DFT results

In experiments on Sc3InN (Pm-3m), the volume is 17.60 Å³/atom (diffraction).
Q: What does r²SCAN give for antiperovskite Sc3InN (Pm-3m)?
A: The volume per atom is 17.7 Å³/atom.

Task: estimate the PET-OMat-S (machine-learned potential) result for AlGaN2 (P4/mmm).
Answer: volume per atom 9.1 Å³/atom

Task: estimate the DFT-LDA result for WLuN3 (P21/m).
Answer: volume per atom 14.1 Å³/atom

Task: estimate the HSE result for NaCuMgSnSe4 (I-4).
Answer: volume per atom 27.0 Å³/atom

Q: What does PET-OMat-S (machine-learned potential) give for W2Ta3 (I4/mmm)?
A: The volume per atom is 17.3 Å³/atom.

Q: What does r2SCAN+SOC give for CdBiAs (P3m1)?
A: The volume per atom is 26.6 Å³/atom.

In experiments on Sn (I41/amd), the volume is 27.06 Å³/atom (298 K, diffraction).
Q: What does GFN1-xTB (tight binding) give for beta-Sn (I41/amd)?
A: The volume per atom is 22.2 Å³/atom.

Q: What does GGA-PBEsol give for Al3Sc2La (P4/mmm)?
A: The volume per atom is 21.2 Å³/atom.